triclinic Cs2KLa3Se3Te3 in P1 was studied in DFT-PBEsol, where its formation energy from the elements equals -1.6 eV atom⁻¹.
RuCu7 in Fm-3m was studied in HSE03+SOC, where its calculated band gap equals 0.0 eV.
beta-Sn (+2% (110) biaxial strain) was studied in DFT-r2SCAN (remark: without LO-TO splitting), where its top zone-centre optical mode equals 121 cm-1. Measurements on Sn (β-Sn, I41/amd) find a highest zone-centre phonon of 126.6 cm⁻¹ (Γ5 mode, zero-pressure value of fit to pressure data, Raman spectroscopy).
orthorhombic InN3ScY in Imm2 was studied in DFT-PBEsol, where its formation energy from the elements equals -1.2 eV atom⁻¹.
Within AFQMC, orthorhombic O2Sr in Cmcm is found to have an E_coh of 4.433 eV atom⁻¹.
D022 VNi3 in I4/mmm was studied in DFT-HSE06, where its electronic density of states near the Fermi level (within about 0.2 eV) equals 0.356 states/eV per atom and its average band velocity magnitude at E_F equals 4.582 10⁵ m/s.
tetragonal ordered Mg0.5Zn0.5Hf0.5Zr0.5 in P4mm was studied in DFT-PBEsol (remark: doubtful), where its average band velocity magnitude at E_F equals 3.029 10⁵ m/s.
triclinic ordered Ga2SeTe0.5S1.5 in P1 was studied in DFT-PBEsol, where its electron band mass equals 0.17 m_e.
alpha-Ti (-2.4% (10-10) biaxial strain) was studied in AM05, where its V/N equals 16 A^3/atom. Experiment gives unstrained Ti (P63/mmc) a volume of 17.66 Å³/atom (diffraction).
Within AM05, orthorhombic ordered Ga0.4Al0.6P0.8As0.2 in Imm2 (4 GPa) is found to have a calculated band gap of 1.4 eV.
InGaNAs in Pm was studied in DFT-PBEsol (remark: without LO-TO splitting), where its top zone-centre optical mode equals 526 cm-1.
Within TM, hexagonal NiRh3 in P-6m2 (remark: not the ground state; doubtful: it includes the strain energy of another functional's geometry) is found to have a formation energy from the elements of 0.1 eV atom⁻¹.
Within DFT-r2SCAN, Mg2Zn3S3Te2 in R3m (+2% uniaxial strain along [1-100], other dimensions held) is found to have a calculated minimum direct band gap of 1.039 eV.
Within DFT-HSE06, monoclinic Cd6S3SeTe2 in C2 (under +3.6% shear between [100] and [010]) is found to have a calculated minimum direct band gap of 1.369 eV, a strain energy E_s of 2.672 meV atom⁻¹ and a shear stress τ of 0.819 GPa.
cubic Nb3Pd in Pm-3n was studied in PET-OMat-S (machine-learned potential), where its K_0 equals 171 GPa.
Within DFT-PBEsol, Fe2Ni4MgHgN2 in I4/mmm is found to have a V/N of 11 A^3/atom.
Within WC, Cr4Ru in I4/m (-2% biaxial strain in the (001) plane) is found to have an electronic density of states near the Fermi level (within about 0.2 eV) of 1.142 states/eV per atom.
trigonal Cu2GeNi2 in P-3m1 was studied in SevenNet-0 (machine-learned potential), where its V/N equals 13 A^3/atom.
Within MACE-MPA-0 (machine-learned potential), HfNbSi2CGe3 in Cm is found to have a V/N of 17 A^3/atom.
Within PET-MAD-S 1.6 (machine-learned potential), rhombohedral SbSc2Te in R3m is found to have a V/N of 26 A^3/atom.
Y6Zn4AlGa in C2/m was studied in SevenNet-0 (machine-learned potential), where its Voigt–Reuss–Hill shear modulus equals 19.88 GPa, its Young's modulus (Voigt–Reuss–Hill average) equals 53.92 GPa, its Γ-point frequency of the computational cell's topmost phonon branch equals 202.3 cm-1, its energy of mixing ΔE_mix (reference states: Y3Zn2Ga and Y3Zn2Al, both in space group P-3m1) equals -0.730 meV atom⁻¹, its ν_H equals 0.356 and its polycrystalline longitudinal sound velocity equals 4.081 km s⁻¹.
Within rVV10, trigonal O2Ta in P-3m1 is found to have a D_calc of 9.188 g/cm^3, an average nearest-neighbor distance of 2.101 angstrom, a cell parameter a of 3.091 angstrom, a lattice parameter c of 4.651 angstrom and an average distance from the O site to its 3 nearest neighbors of 2.101 angstrom. Experiment gives O2Ta (phase not stated) a density of 10 g/cm³ (tetragonal).
Within PBEsol0, ThOsH6 in R-3m (at 6 GPa) is found to have a calculated minimum direct band gap of 4.406 eV.
Within r2SCAN-L, cubic NiSc in Pm-3m is found to have a V/N of 16 A^3/atom. Experimentally, it has a volume of 15.94 Å³/atom (diffraction).